crystal & symmetry & case & experiment & functional & remark & net magnetic moment μ [μB per atom] \\
\hline
rhombohedral Cs$_{4}$MnAs$_{2}$Cl$_{12}$ & R$\bar{3}$m, no. 166 & +0.75% strain applied along the [1$\bar{1}$00] axis & - & PBE & - & 0.26 \\
orthorhombic FePdB$_{2}$ & Amm2, no. 38 & keeping the FeNiB$_{2}$ lattice & - & PBE & - & 0.26 \\
tetragonal Mn$_{2}$SeO$_{6}$ & P4$_{2}$/mnm, no. 136 & - & - & r2SCAN & - & 0.89 \\
orthorhombic KTiOSe & Pmm2, no. 25 & keeping the RbTiOSe lattice & - & PBE & - & 0.25 \\
cubic Mn$_{4}$N (tetramanganese nitride) & Pm$\bar{3}$m, no. 221 & - & saturation moment per atom = 0.228 μB (powder, 77 K, Faraday balance) & r²SCAN+rVV10 & - & 2.78 \\
H4MnO2BrCl & Cm & +1.5% uniaxial strain along [010] & - & HSE06 & - & 0.56 \\
rhombohedral Ti$_{3}$WCo$_{8}$ & R3m, no. 160 & - & - & MS2 & - & 0.69 \\
monoclinic Ti$_{18}$Fe$_{5}$Sn$_{4}$ & Pm, no. 6 & - & - & PBE & - & 0.00 \\
cubic GeFe$_{2}$O$_{4}$ & Fd$\bar{3}$m, no. 227 & - & - & PBEsol & - & 1.15 \\
tetragonal MnI$_{2}$ (manganous iodide) & P4/mmm, no. 123 & - & - & LDA & not the ground state & 1.61 \\
orthorhombic FeCoPtNi & Pmmm, no. 47 & - & Fe0.25Co0.25Ni0.25Pt0.25 (alloy, Fm-3m): saturation moment per atom = 1.464 μB (magnetization isotherm at 50 K) & SCAN & - & 1.54 \\
trigonal Ni$_{4}$Ta$_{2}$O$_{9}$ & P$\bar{3}$c1, no. 165 & - & - & r2SCAN & - & 0.00 \\
trigonal CoAgAl & P3m1, no. 156 & biaxial ε$_{∥}$ = +2.4%, (0001) plane & - & r2SCAN & - & 0.53 \\
trigonal Mg$_{2}$FeClBr$_{5}$ & P3m1, no. 156 & - & - & LDA & - & 0.44 \\
Ti3Mn3Sn2 & P-6m2 & +0.5% uniaxial strain along [0001] & - & PBE & doubtful & 0.68 \\
Fe2CoNiB4 & Pm & +5.4% shear strain between [001] and [010] & - & PBEsol & - & 0.14 \\
cubic GeCo & Pm$\bar{3}$m, no. 221 & - & - & SCAN & - & 0.47 \\
orthorhombic perovskite cesium europium tribromide & Pnma, no. 62 & - & - & PBE+U & - & 1.40 \\
VSnSe$_{3}$S & - & sheet & - & PBEsol & - & 0.09 \\
FeAl & Pm-3m & at 2.5 GPa & - & r2SCAN & - & 0.38 \\
rock-salt CrN & Fm-3m & - & - & PBE & not the ground state & 1.27 \\
L10 iron platinum & P4/mmm, no. 123 & - & net moment = 1.7 μB/atom & RPBE & - & 1.68 \\
hexagonal PrHg$_{2}$ & P6/mmm, no. 191 & - & - & LDA & not the ground state & 0.83 \\
Zn2NiO3 & P-3m1 & on the lattice of Mn2NiO3 & - & HSEsol & - & 0.00 \\